DFT results

| formula | symmetry | system | method | remark | result | measured |
|---|---|---|---|---|---|---|
| Cu3Au-type PtCu3 | - | - | HSE06 | - | density of states N(E) averaged over approximately E_F ± 0.4 eV 0.286 states/eV per atom | - |
| hexagonal NaGeSb(10-10) surface | P63mc, hexagonal | 13.9-Å-thick slab | GGA-PBEsol | - | surface energy σ 0.65 J/m^2 | - |
| monoclinic Tl5F3Br2(010) surface | C2/m, monoclinic | 8.6-Å-thick slab | r²SCAN | - | E_vac − E_VBM 5.67 eV | - |
| cubic MgHfIr2(110) surface | Fm-3m, cubic | 4.5-Å-thick slab | MS1 | doubtful: it includes the strain energy of another functional's geometry | surface energy σ 2.08 J/m^2 | - |
| monoclinic AgCdGaTe3(010) surface | Cm, monoclinic | 8.9-Å-thick slab | HSE06 | - | surface energy σ 0.19 J/m^2 | - |
| rhombohedral MgCdSeTe(11-20) surface | R3m, rhombohedral | 4.4-Å-thick slab | r2SCAN+D3(BJ)-ATM | - | EA 3.15 eV | - |
| A15 V3Ir | - | - | HSE06 | - | density of states N(E) averaged over approximately E_F ± 0.4 eV 0.406 states/eV per atom | - |
| tetragonal HfZr2C3 | I4/mmm, tetragonal | P substituting for C (next to 4 Hf and 2 Zr), on 1 of 15 sublattice sites | r²SCAN | - | substitution energy 0.09 eV | - |
| tetragonal Ti3ZnAl2 | P4/mmm, tetragonal | - | r²SCAN | - | a 2.796 Å; lattice parameter c 12.08 Å | - |
| kesterite-type copper zinc germanium sulfide | - | Au substituting for Zn, on 1 of 4 sublattice sites | rev-vdW-DF2 | doubtful: it includes the strain energy of another functional's geometry | substitution energy 2.02 eV | - |
| BaSr4Ca8 | C2/m | (110) surface, 15.5 Å film | HISS | - | WF 2.70 eV | - |
| tetragonal Sn2TiO4 | P42/mbc, tetragonal | As substituting for Sn, on 1 of 8 sublattice sites | HISS | doubtful | calculated largest energy gap near the Fermi level 0.648 eV; net μ_spin per cell 1 Bohr magnetons | undoped Sn2TiO4 (P42/mbc): band gap 1.5 eV (powder, surface photovoltage spectroscopy) |